Formula, Space group, System, Functional, Remark, Conduction band minimum below the vacuum level [eV], lab value
anti-Ruddlesden–Popper Ca4As2O(100) slab, I4/mmm, 9.0 Å film, WC, -, 1.5, -
chalcopyrite ZnSiAs2, I-42d, "(110) surface, 7.9 Å film", RPBE, -, 4.4, -
ST12 germanium(001) slab, -, "7.2 Å film, hydrogen-capped", DFT (PBEsol), -, 3.8, -
Ge6TeS5, -, sheet, DFT (LDA), -, 3.5, -
InP (indium monophosphide), -, "film, in (110) orientation,, about 8 Å thick, with As for the outermost P", HSE06@PBE, -, 3.7, -
WMoSe4, C2/m, "sheet, 1 layer", DFT (PBEsol), -, 3.7, -
BiSbTe3, R3m, "sheet, 2 layers", r2SCAN+D3(BJ), doubtful, 4.3, -
Bi2O2Te, -, "(101) film, about 8 Å thick (on the ordered crystal's own axes), with As for the outermost Bi", DFT (PBEsol), -, 4.6, -
hexagonal cadmium monosulfide(11-20) slab, -, 8.3 Å film, DFT (PBEsol), -, 4.3, "CdS (P63mc): electron affinity 4.8 eV (single crystal, photoemission)"
α-lithium metagallate(11-20) slab, R-3m, 7.2 Å film, HSE06@PBE, -, 2.8, -
alpha-dibismuth triselenide, -, "2D slab, 3 layers", r2SCAN+D3(BJ), -, 5.0, -
HfTiO4 (hafnium titanate), Pmma, "(100) facet, 7.8 Å film", WC, -, 4.6, -